Nd3Cu3Bi4 (No. 220)
functional: DFT (PBE)
remark: 4f moments left out
net magnetic moment: 0.00 μB per atom

Sr8Cu3In4N5 (No. 71)
functional: r2SCAN meta-GGA
volume: 22.4 Å³ per atom
measured: volume 22.43 Å³/atom (diffraction)

Rb3LiSn4 (P21)
functional: r2SCAN meta-GGA
volume: 42.0 Å³ per atom

Cs2LiAuS2 (No. 66)
functional: r2SCAN+rVV10
net magnetic moment: 0.00 μB per atom

AgRhP2S6 (No. 163)
functional: r2SCAN meta-GGA
density: 3.64 g/cm³
energy above competing phases: 37 meV/atom
cohesive energy: 3.63 eV/atom

LiI (No. 148)
functional: HSE06 hybrid DFT
formation energy: -1.33 eV per atom
measured: LiI (Fm-3m): formation enthalpy -64.8 kcal/mol (single crystal, 298 K)

CsNaCrO4 (P3)
functional: r2SCAN meta-GGA
bulk modulus: 31 GPa

V3S4 (No. 12)
functional: r2SCAN meta-GGA
volume: 16.6 Å³ per atom
measured: volume 15.62 Å³/atom (diffraction)

PtCu3 (No. 221)
functional: DFT (PBE)
shear modulus: 56 GPa
Young's modulus: 150 GPa

Li2TlCuF6 (No. 148)
functional: r2SCAN meta-GGA
largest atomic moment: 1.19 μB
magnetisation: 0.00 T
lead of parallel spins over the best other order: -5.3 meV per magnetic atom

beta1-Mg3In
functional: DFT (PBE)
volume: 22.8 Å³ per atom

Th3Sb4 (No. 220)
functional: r2SCAN+rVV10
net magnetic moment: 0.00 μB per atom

TbCuO2 (P63/mmc)
functional: r2SCAN meta-GGA
remark: 4f levels left out
theoretical least direct gap: 3.02 eV

CsLuBiF7 (No. 63)
functional: DD-r2SCANH with spin-orbit coupling
excess of the least direct gap over the band gap by DD-r2SCANH: 0.01 eV

LiLuMgTe3 (R3m)
functional: HSE06 hybrid DFT
theoretical band gap: 1.91 eV

InCr2TaO8 (No. 44)
functional: r2SCAN meta-GGA
largest atomic moment: 1.80 μB
magnetisation: 0.36 T
size of the spin polarisation at Fermi level: 100 %
lead of parallel spins over the best other order: 15 meV per magnetic atom

Co2F7 (No. 1)
functional: r2SCAN+U
volume: 12.4 Å³ per atom

SrCuN (No. 139)
functional: r2SCAN meta-GGA
net magnetic moment: 0.00 μB per atom

BaCaCl4 (P212121)
functional: r2SCAN+rVV10
net magnetic moment: 0.00 μB per atom

Na2Cu4S3 (C2/m)
functional: HSE06 hybrid DFT
net magnetic moment: 0.00 μB per atom

Ca5CdSi2 (I4/mcm)
functional: r2SCAN meta-GGA
density: 2.64 g/cm³
energy above competing phases: 29 meV/atom
cohesive energy: 3.08 eV/atom
states at Fermi level: 0.59 per eV per atom

Nb2Ir6B (No. 225)
functional: r2SCAN meta-GGA
volume: 14.1 Å³ per atom

KYBe2F8 (No. 155)
functional: HSE06 hybrid DFT
theoretical least direct gap: 8.91 eV
density: 2.76 g/cm³
energy above competing phases: 53 meV/atom

YSc5Ga3 (No. 182)
functional: DFT (PBE)
volume: 21.5 Å³ per atom

AgTiF6 (No. 5)
functional: r2SCAN+U
volume: 14.9 Å³ per atom
measured: AgTiF6 (P-1): volume 14.10 Å³/atom (diffraction)

Hg2CmF7 (No. 39)
functional: r2SCAN meta-GGA
shear modulus: 22 GPa
Young's modulus: 61 GPa

Se3Br2 (No. 12)
functional: rev-vdW-DF2
volume: 33.2 Å³ per atom

Cr3Mn5As8 (No. 12)
functional: r2SCAN meta-GGA
density: 6.18 g/cm³
energy above competing phases: 3 meV/atom
cohesive energy: 3.53 eV/atom
states at Fermi level: 0.40 per eV per atom

Cs2IrOCl5 (No. 63)
functional: r2SCAN+rVV10
theoretical band gap: 1.62 eV

CaWN2 (No. 194)
functional: HSE06 hybrid DFT
theoretical band gap: 0.53 eV

AuSiAs (No. 9)
functional: r2SCAN+rVV10
net magnetic moment: 0.00 μB per atom

CsMgPO4 (P21/c)
functional: r2SCAN meta-GGA
theoretical least direct gap: 5.45 eV